Within PET-OMat-S (machine-learned potential), ordered Cd$_{0.2}$Zn$_{0.8}$Se (#119) (+0.8% uniaxial strain parallel to [110]) is found to have an atomic volume of 25 Å^3/atom. Within PET-MAD-S 1.6 (machine-learned potential), Ga$_3$PAsSb (#44) (+2.4% uniaxial strain parallel to [001]) is found to have an atomic volume of 24 Å^3/atom. Within DFT-PBE, fluorite-type LaH2 (Fm-3m) is found to have an atomic volume of 15 Å^3/atom. As measured, LaH2 (Fm-3m) has a volume of 15.00 Å³/atom (diffraction). Within PBE+D3(BJ), Hf$_2$Zr$_2$Se$_5$Te$_3$ (#6) is found to have an atomic volume of 26 Å^3/atom. Tl$_5$CrO$_4$ (#59) was studied in PBE+U, where its atomic volume equals 26 Å^3/atom. Within PET-OMat-S (machine-learned potential), Cd3STe2 (I4/mmm) is found to have an atomic volume of 27 Å^3/atom. Within PET-MAD-S 1.6+D3(BJ) (machine-learned potential), Ga3AlO6 (Cm) (+2% uniaxial strain along [010]) is found to have an atomic volume of 10 Å^3/atom. Within MACE-MPA-0 (machine-learned potential), Pb5Zr3Ti2O15 (R3m) (+2.4% biaxial strain in the (0001) plane) is found to have an atomic volume of 15 Å^3/atom. Ba$_2$BiTaO$_6$ (#225) was studied in DFT-r2SCAN, where its atomic volume equals 16 Å^3/atom. Li$_2$CuS$_2$ (#115) (P-4m2 configuration, 33% heteroatomic pairs) was studied in DFT-PBE, where its atomic volume equals 17 Å^3/atom. silicon carbide (SiC) (#194) was studied in PET-MAD-S 1.6 (machine-learned potential), where its atomic volume equals 8 Å^3/atom. Measurements on SiC (R3m) find a volume of 10.35 Å³/atom (diffraction). wurtzite mercury telluride (#186) was studied in Stillinger-Weber (force field), where its atomic volume equals 34 Å^3/atom. Experimentally, HgTe (F-43m) has a volume of 33.70 Å³/atom (diffraction). high quartz (silica) (+3% uniaxial strain parallel to [0001]) was studied in Tersoff (force field), where its atomic volume equals 14 Å^3/atom. In the lab, unstrained SiO2 (P6222) shows a volume of 13.23 Å³/atom (diffraction). ZrHfO4 (P2/c) was studied in PET-MAD-S 1.6 (machine-learned potential), where its atomic volume equals 14 Å^3/atom. MgSnO2 (P4/nmm) was studied in PBE+D3(BJ), where its atomic volume equals 14 Å^3/atom. Li$_2$ScTa (#25) (-0.75% uniaxial strain parallel to [100]) was studied in vdW-DF2, where its atomic volume equals 20 Å^3/atom. Within PET-OMAD-S+D3(BJ) (machine-learned potential), Hf$_2$TiS$_3$Se$_3$ (#156) (-2.4% (0001) biaxial strain) is found to have an atomic volume of 20 Å^3/atom. Within DFT-PBEsol, tetragonal YNbO4 (I41/a) (at 5 GPa) is found to have an atomic volume of 12 Å^3/atom. Measurements on YNbO4 (C2/c) at ambient pressure find a volume of 12.36 Å³/atom (diffraction). TaMoSi$_2$ (#166) was studied in DFT-PBEsol, where its atomic volume equals 16 Å^3/atom. Within PBE+D3(BJ), HfSSe (#156) is found to have an atomic volume of 23 Å^3/atom. LiLaAg2 (P4/mmm) (+1.6% uniaxial strain along [110]) was studied in DFT-PBEsol, where its atomic volume equals 22 Å^3/atom. Ba$_2$ZrTiO$_6$ (#123) (+1% (001) biaxial strain) was studied in rigid-ion Morse (force field), where its atomic volume equals 14 Å^3/atom. Nb$_7$Pt$_6$ (#166) was studied in DFT-PBEsol, where its atomic volume equals 17 Å^3/atom. FeCoPdNi (#47) (+3% uniaxial strain parallel to [010]) was studied in DFT-PBEsol, where its atomic volume equals 12 Å^3/atom. Ti5Co11 (P4mm) (+1.6% biaxial strain in the (100) plane) was studied in DFT-PBEsol, where its atomic volume equals 12 Å^3/atom. Within DFT-PBE, CaZn$_3$Se$_4$ (#38) is found to have an atomic volume of 28 Å^3/atom. Within MEAM (force field), Fe$_3$Co$_4$ (#166) (+2.4% uniaxial strain parallel to [11-20]) is found to have an atomic volume of 12 Å^3/atom. Within GFN1-xTB (tight binding), tungsten sulfoselenide (WSeS) (#187) (+2.4% (0001) biaxial strain) is found to have an atomic volume of 19 Å^3/atom. NiAs-type chromium antimonide was studied in DFT (LDA), where its atomic volume equals 19 Å^3/atom. When it is measured, the volume is 19.88 Å³/atom (diffraction). Ni₂AsBr (P4̄m2) (+3.6% uniaxial strain along [100]) was studied in DFT-r2SCAN, where its atomic volume equals 19 Å^3/atom. Within DFT-r2SCAN, CdHfO3 (Pm-3m) (remark: doubtful) is found to have an atomic volume of 13 Å^3/atom. Within PET-OMAD-S (machine-learned potential), fluorite-type PtGa2 (Fm-3m) is found to have an atomic volume of 17 Å^3/atom. Experiment gives it a volume of 17.21 Å³/atom (diffraction).